Calculated properties

According to GFN1-xTB (tight binding), Ga2AlP3 (I-4m2) (remark: without LO-TO splitting) has a highest-frequency Γ mode without LO–TO splitting of 385 1/cm.
At the DFT-PBEsol level, chalcopyrite MgSiP2 shows a softest optical mode frequency at q = 0 (negative if unstable) of 114.7 1/cm.
At the DFT-PBE level, AgAl (Pmmn) (-1.2% isotropic strain within the (010) plane) shows a softest optical mode frequency at q = 0 (negative if unstable) of 90.22 1/cm.
At the PET-OMat-S (machine-learned potential) level, NaBiS2 (R-3m) shows a volume per atom of 24.4 Å^3/atom.
Experimentally, unstrained AlSb (F-43m) has a band gap of 1.6 eV. At the HSE06@PBE level, AlSb (F-43m) (+1.5% biaxial strain in the (110) plane) shows a calculated bandgap energy of 1.54 eV.
According to DFT-PBEsol, CdHg2S3 (C222) has a calculated bandgap energy of 0.00 eV.
According to DFT-r2SCAN, Rb2TaNbO6 (Pm) has a me* of 0.58 m₀.
At the DFT-PBEsol level, Ge2Sb2Se2Te3 (Cm) (+1% uniaxial strain along [100]) shows a volume per atom of 28.6 Å^3/atom.